tetragonal copper calcium tin selenide Cu$_{2}$CaSnSe$_{4}$ (I$\bar{4}$2m, #121) / MACE-MPA-0 (machine-learned potential) / Voigt–Reuss–Hill shear modulus 9.27 GPa / E$_{VRH}$ 26.08 GPa / stiffness matrix element C11 60.26 GPa / stiffness matrix element C12 46.60 GPa / stiffness matrix element C13 41.14 GPa / stiffness matrix element C33 49.15 GPa
Hf3O8 (Cmmm) / DFT (LDA) / calculated VBM–CBM gap 0.0 eV
2H-silicon carbide (P6$_{3}$mc, #186) / DFT (PBEsol) / ρ 3.214 g/cm3 / average nearest-neighbor distance 1.884 Å / unit-cell parameter a 3.078 Å / c 5.051 Å / minimum distance from Si to any other atom 1.884 Å; vs experiment: density = 3.2 g/cm³ (2H wurtzite, single crystal, X-ray density, X-ray diffraction), a = 3.082, c = 5.039 Å (α, hexagonal)
cubic titanium nickel silicide TiNiSi (F$\bar{4}$3m, #216), -1.2% biaxial strain in the (110) plane / GW (G0W0@PBE) / calculated VBM–CBM gap 1.1 eV
orthorhombic intermetallic Fe$_{3}$Co$_{5}$ (Pmm2, #25), -1.5% uniaxial strain along [001] / EAM (force field) / elastic strain energy 1.271 meV atom⁻¹ / uniaxial stress (tension positive) -2.333 GPa
monoclinic CsLiH$_{2}$O$_{2}$ (Pm, #6) / MACE-MPA-0 (machine-learned potential) / atomic volume 17 Å³ per atom
orthorhombic CuS (copper(II) sulfide) (Pmmn, #59) / r2SCAN+D3(BJ) / calculated VBM–CBM gap 0.0 eV
A-type scandium oxide / DFT (PBEsol) / ρ 4.238 g/cm3 / average nearest-neighbor distance 2.092 Å / unit-cell parameter a 3.355 Å / c 5.544 Å / mean bond length between the Sc site and its 7 nearest neighbours 2.201 Å; vs experiment: Sc2O3 (body-centred cubic, Ia-3): density = 3.864 g/cm³
orthorhombic Ga$_{2}$BP$_{3}$ (Imm2, #44) / PET-MAD-S 1.6 (machine-learned potential) / bulk modulus K 100 GPa
Al$_{4}$TeSe$_{2}$S, 2D sheet, +6% biaxial strain in its plane / DFT (LDA) / wavenumber of the lowest-lying optical phonon at the Brillouin zone centre (negative if imaginary) 56.86 cm^-1
tetragonal strontium telluride SrTe$_{2}$ (I4/mcm, #140) / GW (G0W0@PBE) / calculated VBM–CBM gap 0.9 eV
hexagonal tungsten rhenium telluride WReTe$_{4}$ (P$\bar{6}$m2, #187), at 6 GPa / r2SCAN+rVV10 / volumetric change -11.18 %
rock-salt CsBr (Fm-3m) / PET-MAD-S 1.6 (machine-learned potential) / bulk modulus K 10 GPa; vs experiment: CsBr (cubic, Pm-3m): bulk modulus = 15.6 GPa (single crystal, 298 K, from single-crystal elastic constants)
hcp zinc / PBE+D3(BJ) / atomic volume 14 Å³ per atom; vs experiment: volume = 15.21 Å³/atom (diffraction)
monoclinic copper lead oxide Cu$_{2}$PbO$_{2}$ (C2/c, #15) / SevenNet-l3i5 (machine-learned potential) / ΔE$_{f}$ -0.7 eV atom⁻¹
BaSrTiSnO6 (Pmm2) / DFT (LDA) / atomic volume 13 Å³ per atom
tetragonal SrMnSbF (P4/nmm, #129), -3% uniaxial strain along [001] / DFT (PBEsol) / largest atomic spin magnetic moment 3.508 μB / elastic strain energy 2.344 meV atom⁻¹ / uniaxial stress (tension positive) -1.121 GPa
NbP (I41md), -1% uniaxial strain along [110] / PET-OMAD-S (machine-learned potential) (remark: without LO-TO splitting) / highest Γ-point phonon frequency 385 cm^-1; vs experiment: unstrained NbP (I41md): highest zone-centre phonon = 391 cm⁻¹ (single crystal, Raman at room temperature)
trigonal Sn$_{3}$N$_{4}$ (tin nitride) (P31c, #159) / DFT (r2SCAN) (remark: doubtful) / m$_{h}$* (harmonic average over directions) 1.495 m0
TiSn3S8 (R-3m), on the lattice of HfSn3S8 / DFT (PBE) (remark: without LO-TO splitting) / highest Γ-point phonon frequency 308 cm^-1
orthorhombic ordered Ga$_{0.5}$Al$_{0.5}$N (Pmn2$_{1}$, #31), +3% biaxial strain in the (100) plane, other dimensions held / PBE0@PBE / calculated min. direct gap 4.282 eV
trigonal tin titanium sulfide SnTiS$_{4}$ (P3m1, #156) / PET-MAD-S 1.6+D3(BJ) (machine-learned potential) / Voigt–Reuss–Hill shear modulus 23.54 GPa / E$_{VRH}$ 59.22 GPa / stiffness matrix element C11 137.1 GPa / stiffness matrix element C12 35.60 GPa / stiffness matrix element C13 10.39 GPa / stiffness matrix element C33 43.93 GPa
orthorhombic intermetallic Ni$_{2}$InBi (Pmn2$_{1}$, #31), +4.5% biaxial strain in the (010) plane, other dimensions held / DFT (PBE) / calculated VBM–CBM gap 0.0 eV
ilmenite-type manganese metagermanate, at 20 GPa / hybrid DFT (HSE06) / magnetic moment per atom 0.0 μ_B/atom
orthorhombic YOCl (yttrium oxychloride) (Cmme, #67), on the lattice of NdOCl / DFT (PBEsol) / average nearest-neighbor distance 2.544 Å / mean bond length between the Y site and its 4 nearest neighbours 2.256 Å
rhombohedral HfGeSi$_{4}$N$_{8}$ (R3m, #160), -3% biaxial strain in the (10-10) plane / GFN1-xTB (tight binding) (remark: doubtful) / electron effective mass 2.21 m0
corundum-type indium oxide, -2.4% biaxial strain in the (0001) plane / DFT (PBEsol) / electron effective mass 0.16 m0; vs experiment: unstrained In2O3 (Ia-3): electron mass = 0.3 m_e (crystalline)
PbHgSSe (P3m1), at 2 GPa / PET-OMAD-S (machine-learned potential) / atomic volume 30 Å³ per atom
hexagonal AlBN$_{2}$ (P$\bar{6}$m2, #187) / HSEsol / calculated VBM–CBM gap 3.5 eV
fcc iron (Fm$\bar{3}$m, #225) / SevenNet-0 (machine-learned potential) (remark: not the ground state) / bulk modulus K 36 GPa; vs experiment: bulk modulus = 127 GPa (fcc, zero-pressure value from linear pressure fit, synchrotron X-ray diffraction)
MnCoNi2 (Pmmm), -1.6% uniaxial strain along [100] / DFT (PBEsol) / atomic volume 11 Å³ per atom
orthorhombic lithium carbide LiC (Immm, #71) / DFT (PBE) (remark: without LO-TO splitting) / highest Γ-point phonon frequency 1882 cm^-1; vs experiment: highest zone-centre phonon = 1872 cm⁻¹ (powder, Raman at room temperature)